Calculated properties

Al$_{2}$BiAsO$_{6}$ in #146 by r2SCAN+rVV10 → formation energy -2.3 eV per atom
Cu$_{4}$SiAs$_{2}$P$_{6}$ in #2 by HSE06 → calculated least direct gap 1.81 eV, density 4.58 g/cm³, energy above competing phases 21 meV/atom
Cl$_{2}$·H$_{2}$O in #4 by r2SCAN+D4 → density 1.77 g/cm³, energy above competing phases 32 meV/atom
FeSr$_{2}$LiN$_{2}$ in #136 by r2SCAN → volume 18 Å³ per atom
CoBrCl in #25 by PBE → density 3.15 g/cm³, energy above competing phases -13 meV/atom, cohesive energy 3.10 eV/atom
Fe$_{3}$SbAs$_{2}$O$_{12}$ in #109, transition: Néel by r2SCAN+U fit to orders → mean-field Néel temperature by the fit to orders 316 K, Curie-Weiss temperature by the fit to orders -497 K, magnon bandwidth by the fit to orders 41 meV, magnon speed by the fit to orders 8.4 km/s
Be$_{2}$Li$_{3}$B$_{4}$ in #12 by PBE → bulk modulus 66 GPa
MgVO3 in Pnma by r2SCAN → bulk modulus 117 GPa
Hg$_{3}$B$_{4}$O$_{8}$ in #2 by r2SCAN+rVV10 → density 6.72 g/cm³, energy above competing phases 31 meV/atom, cohesive energy 5.18 eV/atom
GaNiFe$_{2}$ in #74 by PBE → net magnetic moment 1.2 μB per atom [measured: GaNiFe2 (inverse Heusler, Hg2CuTi type, F-43m): saturation moment per atom = 1.222 μB (SQUID magnetometry)]
TaInBa$_{2}$O$_{6}$ in #225 by r2SCAN → volume 14 Å³ per atom
WTe$_{2}$ in #160 by r2SCAN+D4 → net magnetic moment 0.0 μB per atom
Sr2Cd2P2Te in R-3m by r2SCAN+rVV10 → formation energy -1.1 eV per atom
PdNiS$_{2}$ in #6 by PBE → volume 16 Å³ per atom
TiLi$_{2}$Te$_{3}$ in #12 by r2SCAN+rVV10 → calculated band gap 0.1 eV
Nb3Te4 in P63/m by PBE → formation energy -0.5 eV per atom
Ni$_{7}$Co$_{3}$Si$_{2}$ in #164 by r2SCAN → formation energy -0.2 eV per atom
TaEu$_{2}$K$_{3}$O$_{6}$ in #12 by PBE → calculated band gap 0.1 eV
HfLaCsO$_{4}$ in #129 by r2SCAN → volume 17 Å³ per atom
AgLu$_{2}$TlSe$_{4}$ in #166 by r2SCAN+rVV10 → formation energy -1.4 eV per atom
Al$_{3}$Ni$_{4}$Li$_{3}$O$_{10}$ in #10 by r2SCAN+U → largest atomic moment 1.65 μB, magnetisation 0.00 T, lead of parallel spins over the best other order -115 meV per magnetic atom
spinel Al$_{2}$MgS$_{4}$ by HSE06 → volume 19 Å³ per atom [measured: Al2MgS4 (Pnma): volume = 19.10 Å³/atom (diffraction)]
BaIr2Zn in R-3m by r2SCAN (remark: the magnetic order is undecided) → net magnetic moment 0.1 μB per atom
Ag$_{2}$IrGd$_{6}$ in #189 by r2SCAN → bulk modulus 56 GPa